Calculated properties

GGA-PBEsol gives Nb5CrMn4 (P4/mmm, #123) a density of states within about 0.2 eV of the Fermi level of 0.614 states/eV per atom, a spin polarisation near the Fermi level of -9.64 % and a largest spin moment on one atom of 0.272 μB.

rMS-RPBEl predicts that ZrPb (I41/amd) has a density of states within about 0.2 eV of the Fermi level of 0.675 states/eV per atom and a mean Fermi velocity of 3.896 10⁵ m/s.

r²SCAN gives AuIn5S4Se4 (P-42m, #111) a lowest optical phonon at the zone centre (negative if imaginary) of -36.88 cm⁻¹.

PET-OMat-S (machine-learned potential) gives YNi3Si2 (P6/mmm, #191) a bulk modulus of 151 GPa.

HSE06+D3(BJ) gives BiSb5S2Te7 (Cm, #8) a calculated band gap of 0.49 eV.

r²SCAN predicts that Cs2CdSnTeSe3 (Cmm2, #35) has a hole mass (harmonic mean over directions) of 0.644 m_e and an energy relative to the Cm order of -0.637 meV/atom.

r²SCAN gives ZnMn4Se2Te3 (I-4m2, #119) an energy of formation of -0.68 eV/atom.

HSE06 gives WC-type NbN (+1.5% shear strain between [0001] and [11-20]) a calculated band gap of 0.00 eV. Experimentally, unstrained NbN (δ, cubic, Fm-3m) has a band gap of 0 eV (a metal, no gap).

r²SCAN predicts that V6Cr2Mo3In (Immm, #71) (at 6 GPa) has a density of states within about 0.4 eV of the Fermi level of 0.751 states/eV per atom.

GFN1-xTB (tight binding) predicts that WNb2S4Se2 (P3m1, #156) (+4.5% biaxial strain in the (0001) plane) (remark: doubtful: it relaxed to a cell whose proportions differ from the given one's by over 8%) has a calculated band gap of 0.00 eV.

SevenNet-l3i5 (machine-learned potential) predicts that Sc3Hf2TaRu6 (Cmmm, #65) (remark: without LO-TO splitting) has a top optical phonon of 278 cm-1.

BEEF-vdW predicts that RhCo4Ga5 (P4/mmm) (-1% uniaxial strain along [001]) has a density of states within about 0.2 eV of the Fermi level of 0.448 states/eV per atom, a spin polarisation near the Fermi level of 28.75 % and a largest spin moment on one atom of 0.292 μB.

r²SCAN predicts that BaSrNb4O12 (P2/m) (+1.2% biaxial strain in the (100) plane) has a volume of 13.8 Å³/atom.

GGA-PBEsol gives Mg7Cd (P-6m2, #187) an energy of formation of -0.04 eV/atom.

MS-B86bl gives Ti4CrMoCo2 (P4/mmm, #123) a volume of 14.3 Å³/atom.

r²SCAN predicts that AlAu7 (P2/m, #10) has a volume of 17.2 Å³/atom.

AM05 predicts that InN (P42/mnm) has a volume of 16.2 Å³/atom. When InN (P63mc) is measured, the volume is 15.39 Å³/atom (diffraction).

GGA-PBEsol gives Ti2GaAl3 (R-3m) a lowest optical phonon at the zone centre (negative if imaginary) of 74.01 cm⁻¹.

HSE06 predicts that Ta2Re (I4/mmm, #139) (on the lattice of Ta2Cr) has an elastic constant C13 of 223.0 GPa, an elastic constant C33 of 496.8 GPa, an elastic constant C44 of 174.5 GPa, a Poisson's ratio (Hill average) of 0.283, a longitudinal speed of sound in a polycrystal of 5.400 km/s and a transverse speed of sound in a polycrystal of 2.972 km/s.

PBEsol+DMFT gives AuMnZrS4 (Imma, #74) a largest lasting moment of a d shell in the paramagnet of 4.122 μB and a largest instantaneous moment of a d shell of 4.238 μB.

SCAN+rVV10 gives ScTiGeN (P-3m1, #164) an energy of formation of -1.42 eV/atom.

r²SCAN predicts that UCuSb (P63/mmc, #194) (remark: doubtful: this method may have relaxed the cell to another structure than the given one) has a lowest optical phonon at the zone centre (negative if imaginary) of 89.34 cm⁻¹.

GGA-PBEsol gives Mg5AgIn (P4/mmm, #123) a bulk modulus of 47 GPa.

r2SCAN+rVV10 predicts that Mo2RuCo (P4/mmm, #123) has a density of states within about 0.2 eV of the Fermi level of 0.818 states/eV per atom and a mean Fermi velocity of 5.313 10⁵ m/s.

r²SCAN predicts that V5Ir (Cmmm) (+3% biaxial strain in the (100) plane, other dimensions held) has a mean distance to the nearest neighbour of 2.619 Å, a shortest distance from V to its first shell of neighbours of 2.612 Å and a longest distance from V to its first shell of neighbours of 3.066 Å.

GGA-PBEsol gives Fe7Co9 (I4/mmm, #139) (remark: doubtful) a density of states within about 0.4 eV of the Fermi level of 1.532 states/eV per atom, a spin polarisation near the Fermi level of 10.23 % and a largest spin moment on one atom of 2.113 μB.

rev-vdW-DF2 gives Ta2Sn3S6Se4 (P3m1, #156) (at 1 GPa) a volume of 22.0 Å³/atom.

GGA-PBEsol gives GaB4AsSb4 (Cm, #8) (-2.4% biaxial strain in the (001) plane) a density of states within about 0.2 eV of the Fermi level of 0.102 states/eV per atom, an energy relative to the unstrained cell of 12.59 meV/atom and a mean in-plane stress, positive in tension of -4.153 GPa.

SCAN predicts that Pt7Ge (Fm-3m, #225) has a volume of 14.8 Å³/atom.

PBEsol+D3(BJ) gives Mg2PbGeO4 (Cm, #8) a calculated smallest direct gap of 1.700 eV.

PBEsol+U gives Sr2ZrTaO6 (Fm-3m, #225) a volume of 13.6 Å³/atom.

r2SCAN+rVV10 gives NbWAl2Rh2 (Imm2, #44) a density of states within about 0.2 eV of the Fermi level of 0.814 states/eV per atom.